NiCu2Al3 (Cmmm) was studied in r²SCAN, where its volume equals 12.4 Å³ per atom.
Ba2Sr2AsSbBr2 (P2/m) was studied in GGA-PBEsol, where its volume equals 36.7 Å³ per atom.
Au5Ge (C2/m) was studied in HISS (remark: doubtful: it relaxed to a cell whose proportions differ from the given one's by over 8%), where its volume equals 17.5 Å³ per atom.
In$_6$N$_2$P$_2$SbAs (P1, no. 1) was studied in GGA-PBEsol, where its volume equals 23.2 Å³ per atom.
Within HSE03, the scandium selenide ScSe$_2$ (C2/m, no. 12) is found to have a volume of 21.4 Å³ per atom.
HfTiS4 (P-3m1) (+3.6% biaxial strain in the (0001) plane) was studied in r2SCAN+D3(BJ), where its volume equals 21.8 Å³ per atom.
Within GGA-PBEsol, the Mg-La-Rh compound MgLaRh$_4$ (F-43m, no. 216) is found to have a volume of 17.2 Å³ per atom.
Within LDA, MoTiS$_3$Te (P3m1, no. 156) (at 4 GPa) (remark: doubtful) is found to have a volume of 17.6 Å³ per atom.
Within AM05, ordered Sc$_{0.5}$Ga$_{0.25}$Al$_{0.25}$N (I-4, no. 82) is found to have a volume of 12.6 Å³ per atom.
Within GGA-PBEsol, La6Al3GaGe2 (C2) is found to have a volume of 27.0 Å³ per atom.
ordered In$_{0.6}$Ga$_{0.2}$Al$_{0.2}$As (R3m, no. 160) was studied in PET-OMAD-S (machine-learned potential), where its volume equals 26.1 Å³ per atom.
Within PET-OMAD-S (machine-learned potential), the palladium selenide PdSe$_5$ (P2/m, no. 10) is found to have a volume of 20.9 Å³ per atom.
the vanadium molybdenum oxide V$_2$MoO$_8$ (Cmm2, no. 35) ((001)-plane biaxial strain: -1%) was studied in GGA-PBEsol, where its volume equals 13.0 Å³ per atom. Experiment gives unstrained V2MoO8 (Cmm2) a volume of 13.18 Å³/atom (diffraction).
the calcium silver selenide CaAg$_2$Se$_4$ (I4$_1$/a, no. 88) was studied in LDA, where its volume equals 23.1 Å³ per atom.
BeHg2STe2 (P63mc) was studied in GGA-PBEsol, where its volume equals 27.1 Å³ per atom.
Within r2SCAN+rVV10, Ca6HfO8 (Fm-3m) is found to have a volume of 14.3 Å³ per atom.